With HSE06 hybrid DFT, we obtain for ordered Ga₀.₂₅Al₀.₇₅N (space group P6₃mc, No. 186) a calculated bandgap energy of 4.94 eV. In experiments on Ga0.25Al0.75N (alloy, wurtzite, P63mc), the band gap is 5.25 eV (film, 300 K, deep-UV photoluminescence). With r2SCAN meta-GGA, we obtain for interstitial He in BaZr₄N₆ (space group C2/c, No. 15) a binding energy of an extra helium atom to the host lattice of -0.14 eV, a lattice volume expansion due to a single helium interstitial of 0.6 Å3 and a ΔM_tot of the cell on adding one He atom of 0.00 Bohr magnetons. With r2SCAN+rVV10, we obtain for a (101̄0) slab of NaGeP (space group P6₃mc, No. 186) a specific surface energy of 0.81 J m⁻². Calculations on CdSnO₂(OH)₂ (space group C2/m, No. 12) with HSE06 hybrid DFT yield a calculated minimum vertical gap between the valence and conduction bands of 3.54 eV. With r2SCAN meta-GGA, we obtain for a (112̄0) slab of Th₂SiC (space group P6₃/mmc, No. 194) a vacuum work function of 2.58 eV. With r2SCAN+rVV10, we obtain for a (0 0 1) slab of I-Cu₂WS₄ an EA (semi-local DFT) of 4.23 eV and a semilocal ionization energy of 5.85 eV. Calculations on SrZnO2 (space group Pnma) with r2SCAN meta-GGA yield a calculated bandgap energy of 2.77 eV. As measured, SrZnO2 (Pnma) has a band gap of 3.95 eV (nanostructure, optical absorption edge). Calculations on CsTi₂O₄F (space group Pna2₁, No. 33) with HSE06 hybrid DFT yield a magnetic moment per atom of 0.00 μB per atom. With HSE06 hybrid DFT, we obtain for Sr₂La₂Sc₂O₇S (space group Cmmm, No. 65) a calculated bandgap energy of 4.39 eV. Calculations on Al2VO4 (space group Imma) with r2SCAN meta-GGA yield a magnetic moment per atom of 0.43 μB per atom. Calculations on a (1 0 3) slab of YTi₃TaN₅ (space group Pmmn, No. 59) with GGA-PBEsol yield a vacuum work function of 3.05 eV. Calculations on the (100) surface of Cu3O4 (space group Cmmm) with r2SCAN+U+rVV10 yield a specific surface energy of 0.51 J m⁻². With r2SCAN+rVV10, we obtain for ZnSiO3 (space group Pnma) an atomic volume of 10.2 Å3/atom. Experiment gives ZnSiO3 (C2/c) a volume of 11.05 Å³/atom (diffraction). Calculations on BeF2 (space group C2/m) with r2SCAN+rVV10 yield a volumetric mass density of 1.57 g/cm³, a ΔE vs. competing phases of 32 meV/atom and a cohesive energy (E_coh) of 5.38 eV atom⁻¹. When BeF2 (amorphous, glass) is measured, the density is 1.99 g/cm³. When BeF2 (phase not stated) is measured, the cohesive energy is 5.13 eV per atom (heats of formation). With r2SCAN meta-GGA, we obtain for Ba₂Os₂Cu₄As₃P₂ (space group I4/mmm, No. 139) a volumetric mass density of 7.91 g/cm³, a cohesive energy (E_coh) of 4.49 eV atom⁻¹ and a DOS at EF of 0.476 per eV per atom. With r2SCAN meta-GGA, we obtain for a (0 1 1) slab of Na₂Ba₃Ca₅B₆N₁₂ (space group P1̄, No. 2) (remark: may be polar) a specific surface energy of 1.19 J m⁻².